First-principles data

r2SCAN gives Sr3Nb4O8Te (P21/m) a shear modulus μ of 57 GPa and a Young's modulus of 148 GPa.

r2SCAN predicts that LaSnF (P4/nmm) has an imaginary part of the interband dielectric function averaged over 800–2500 nm of 11.5, an average 700–1350 nm optical absorption per particle volume for a small spherical nanoparticle in water of 8.7 μm² per μm³ and an average 400–700 nm optical absorption per particle volume for a small spherical nanoparticle in water of 24.4 μm² per μm³.

r²SCAN+rVV10 gives CsPrMgS3 (Cmcm) an average volume per atom of 29.9 Å^3/atom.

r2SCAN predicts that Ge2SbAs3 (Pbam) has a net magnetic moment μ of 0.00 μB per atom.

r2SCAN gives Pb3Sb4O9 (R3c) a formation energy of -1.31 eV/atom.

the Boltzmann equation for a metal (on r²SCAN's electron-phonon coupling, with PBEsol's spin-orbit correction) gives PtCu6Au (Fm-3m) (spin-orbit: if heavy) a phonon-limited electrical resistivity at room temperature (r2SCAN, including any spin-orbit correction) of 3.11 uOhm cm, a minimum over directions of the phonon-limited resistivity ρ at room temperature (r2SCAN, with SOC correction if any) of 3.11 uOhm cm, a ρ_max/ρ_min over directions (r2SCAN, SOC-corrected where applicable) of 1.00, an electron mean free path λ at room temperature (r2SCAN, with any SOC correction) of 42.1 nm, an electron momentum relaxation time at room temperature (Drude model) of 43.1 fs and a ρ(300 K) for 8 nm × 8 nm wire (r2SCAN, SOC-corrected where applicable) of 18.0 uOhm cm.

isotropic Eliashberg theory in PBEsol predicts that PaTcGe (Pnma) has a superconducting critical temperature Tc from the isotropic Eliashberg equations of 0.2 K.

vdW-DF-cx predicts that HfNb2S9 (P2_1/m) (NM calculation) has a formation energy of -1.02 eV/atom.

harmonic phonons in HSE06 (as a correction to r²SCAN's) gives Li2O2 (C2/m) (element: Li) a minimum Γ-point optical mode frequency with the HSE06 hybrid functional (imaginary modes negative) of 225 cm^-1, a highest zone-centre mode wavenumber from HSE06 neglecting LO/TO splitting of 947 cm^-1, a HSE06 frequency of the lowest cell-doubling zone-boundary mode (imaginary modes shown as negative) of 111 cm^-1, a wavenumber of the largest imaginary mode at the HSE06 level (written as negative, 0 if absent) of 0 cm^-1, a highest phonon wavenumber from the HSE06 hybrid functional of 947 cm^-1 and a HSE06 mean phonon frequency ⟨ω⟩ of 414 cm^-1. As measured, Li2O2 (P63/mmc) has a highest zone-centre phonon of 790 cm⁻¹ (powder, Raman).

r2SCAN predicts that the (312) facet of Co2B (I4/mcm) has a work function φ of 4.76 eV.

HSE06 gives LiSrGaAl2N4 (P4_2/m) a theoretical min. direct gap of 4.27 eV and a theoretical band gap including spin-orbit coupling of 4.08 eV.

PBEsol gives Ta6InSb (Pm-3) an average volume per atom of 18.1 Å^3/atom.